| Compound | Space group | Case | Functional | Remark | Result | experiment |
|---|---|---|---|---|---|---|
| titanium nitride TiN | - | under biaxial strain of -1.2% in the (111) plane | r2SCAN-L | - | calculated E_g 0.0 eV | unstrained TiN (rock-salt (B1), Fm-3m): band gap 0 eV (a metal, no gap) |
| K2Li4BiSb | Pmm2 | -0.75% uniaxial strain along [001] | DFT (r2SCAN) | - | average volume per atom 28 A^3/atom | - |
| intermetallic Ta4Mo | #166 | uniaxially strained by +0.75% along [11-20] | HISS | - | calculated E_g 0.0 eV | - |
| Sr2Mg3O5 | Immm | -0.8% uniaxial strain along [001] | rigid-ion Morse (force field) | - | minimum optical phonon frequency ω_min at the Γ point (imaginary modes negative) 57.08 1/cm | - |
| BaAl4 | I4/mmm | - | DFT (PBEsol) | - | ρ_calc 3.555 g/cm^3; average nearest-neighbor distance ⟨d_NN⟩ 2.836 Å; cell parameter a 4.510 Å; lattice constant c 11.26 Å; mean bond length between the Ba site and its 16 nearest neighbours 3.531 Å | density 3.54 g/cm³ (X-ray density), a = 4.54, c = 11.16 Å (body-centred tetragonal) |
| chromium boride CrB4 | #71 | uniaxially strained by -0.8% along [100] | DFT (PBEsol) | - | average volume per atom 7 A^3/atom | unstrained CrB4 (Immm): volume 7.48 Å³/atom (293 K, diffraction) |
| Ti2Pt2GaSb | I-42d | - | PET-OMat-S (machine-learned potential) | - | elastic stiffness constant C44 66.40 GPa; ν_H 0.327; v_L (polycrystal) 4.612 km s⁻¹; aggregate shear-wave velocity V_S 2.341 km s⁻¹; Debye temperature Θ_D from the average sound velocity 292.1 K | - |
| intermetallic Ni5AuSn6 | #148 | 8 GPa | DFT (r2SCAN) | - | minimum optical phonon frequency ω_min at the Γ point (imaginary modes negative) 72.11 1/cm | - |
| Ga3Al3N2Sb4 | P3m1 | - | DFT (PBEsol) | - | calculated E_g 0.0 eV | - |
| Pb6S5Se | #164 | - | TASK | doubtful | reciprocal of the direction-averaged inverse hole effective mass 0.186 m0 | - |
| Ba2CuO4 | I4/mmm | on the lattice of Ba2AgO4 | vdW-DF3-opt2 | - | average DOS within approximately ±0.2 eV of the Fermi level 0.827 states/eV per atom | - |
| CsRbSr2P2 | P4mm | on the lattice of CsRbSr2As2 | DFT (PBEsol) | - | minimum optical phonon frequency ω_min at the Γ point (imaginary modes negative) 24.49 1/cm | - |